[DFT-LDA] D022 Al3Ta (#139): E_form = -0.34 eV atom⁻¹; vs measured: formation enthalpy -26.1 kcal/mol (298 K)
[PET-OMAD-S (machine-learned potential)] L12 Rh3Nb: E_form = -0.55 eV atom⁻¹
[GGA-PBE] tetragonal Al2PtRh (#123): E_form = -0.99 eV atom⁻¹
[GGA-PBEsol] orthorhombic Ta2CSi (#25): E_form = -0.21 eV atom⁻¹
[PET-OMat-S (machine-learned potential)] trigonal NbTaC (#156), SL with (m, n) = (1, 1): E_form = -0.57 eV atom⁻¹
[GGA-PBE] zircon-type VLuO4 (#141): E_form = -2.99 eV atom⁻¹
[GGA-PBEsol] L12 YPt3 (Pm-3m): E_form = -1.00 eV atom⁻¹; vs measured: formation enthalpy -348 kJ/mol (give or take 0.021, by direct synthesis calorimetry)
[DFT-LDA] rhombohedral BAlSb2 (#160): E_form = 0.32 eV atom⁻¹